Calculated properties

With DFT (PBEsol), we obtain for trigonal Cu4Co3Hf3 (P3m1) a volume of 14.2 Å³/atom.

Calculations on Fe4ZnGa3 (R-3m) with PET-OMat-S (machine-learned potential) yield a volume of 12.0 Å³/atom.

Calculations on orthorhombic ZnSn2PbTe4 (Pmm2) (pressure: 0.5 GPa) with DFT (PBEsol) yield a volume of 29.5 Å³/atom.

With r2SCAN meta-GGA, we obtain for tetragonal Ir3Fe (I4/mmm) a volume of 13.8 Å³/atom.

Calculations on rhombohedral Al2V5C3 (R-3m) with r2SCAN meta-GGA yield a volume of 11.3 Å³/atom.

With DFT (PBEsol), we obtain for tetragonal IrFeYSi2 (I-4m2) (-2% biaxial strain parallel to (001)) a volume of 15.0 Å³/atom.

Calculations on cubic ScZr3S4 (Pm-3m) with DFT (PBEsol) yield a volume of 17.1 Å³/atom.

With DFT (PBEsol), we obtain for monoclinic Ta2Zr2C3 (C2/m) a volume of 13.2 Å³/atom.

Calculations on tetragonal MoLa2O6 (I-42m) (pressure: 12 GPa) with WC yield a volume of 14.8 Å³/atom. In the lab, MoLa2O6 (I-42m) at ambient pressure shows a volume of 14.85 Å³/atom (diffraction).

With r2SCAN meta-GGA, we obtain for monoclinic TaCrV8 (C2/m) a volume of 13.5 Å³/atom.

With DFT (PBEsol), we obtain for cubic InTi3N (Pm-3m) (-1.6% [001] uniaxial strain) a volume of 14.3 Å³/atom.

Calculations on 211 MAX phase vanadium aluminum carbide with vdW-DF2 yield a volume of 12.5 Å³/atom.

Calculations on rhombohedral Al4HgAs4Se (R3m) with r2SCAN meta-GGA yield a volume of 23.9 Å³/atom.

Calculations on SnHg2STe2 (Imm2) with r2SCAN meta-GGA yield a volume of 27.2 Å³/atom.

Calculations on Ag4CuNiSn2 (Pm) (+1% uniaxial strain along [100]) with PET-OMat-S (machine-learned potential) yield a volume of 17.7 Å³/atom.

With r2SCAN meta-GGA, we obtain for cubic Pd7Sb (Fm-3m) a volume of 15.6 Å³/atom.

Calculations on rhombohedral Ga5In2P7 (R3m) (+4.5% [0001] uniaxial strain) with r2SCAN meta-GGA yield a volume of 22.4 Å³/atom.

With DFT (PBEsol), we obtain for Nb2MnIn (P4/mmm) (-0.5% biaxial strain in the (001) plane) a volume of 16.5 Å³/atom.

With DFT (PBEsol), we obtain for Cd4Mg6TeS3Se6 (Pm) a volume of 26.5 Å³/atom.

With PET-MAD-S 1.6 (machine-learned potential), we obtain for tetragonal SnCa4Te5 (I4/mmm) (pressure: 4.5 GPa) a volume of 29.6 Å³/atom.

Calculations on cubic ZnCa3O (Pm-3m) (+2% biaxial strain parallel to (110)) with DFT (PBEsol) yield a volume of 22.3 Å³/atom.

With PET-OMat-S (machine-learned potential), we obtain for tetragonal Ni2HfSi2 (I4/mmm) (-1.5% [100] uniaxial strain) a volume of 13.5 Å³/atom.

Calculations on tetragonal ordered IrRhZnAl0.75In0.25 (P-42m) with r2SCAN meta-GGA yield a volume of 13.8 Å³/atom.

Calculations on C4H6N2O4 (P-1) with PET-MAD-S 1.6+D3(BJ) (machine-learned potential) yield a volume of 8.8 Å³/atom. In the lab, C4H6N2O4 (P-1) shows a volume of 9.08 Å³/atom (150 K, diffraction).

Calculations on Ag5Pd3 (P2/m) with N12 yield a volume of 16.1 Å³/atom.

With HSE06+D3(BJ), we obtain for monoclinic C6H2Cl2O4 (P21/c) a volume of 12.5 Å³/atom. Measurements on C6H2Cl2O4 (P21/c) find a volume of 12.31 Å³/atom (100 K, diffraction).

Calculations on monoclinic AlYCl6 (C2) with rev-vdW-DF2 yield a volume of 25.8 Å³/atom.

Calculations on tetragonal Ni2Fe3 (P4/mmm) (-0.8% [100] uniaxial strain) with DFT (PBEsol) yield a volume of 10.8 Å³/atom.

Calculations on rhombohedral Mg3BeS2Se2 (R3m) (-1.5% biaxial strain parallel to (10-10)) with HSE06 hybrid DFT yield a volume of 22.0 Å³/atom.

Calculations on rhombohedral Ag3Na3Sb2 (R-3m) with DFT (PBEsol) yield a volume of 25.0 Å³/atom.

Calculations on IrGe4 (P3121) (-1.5% biaxial strain in the (0001) plane) with DFT (PBEsol) yield a volume of 16.9 Å³/atom.

Calculations on rhombohedral Zn5Mg2S7 (R3m) with DFT (PBEsol) yield a volume of 20.1 Å³/atom.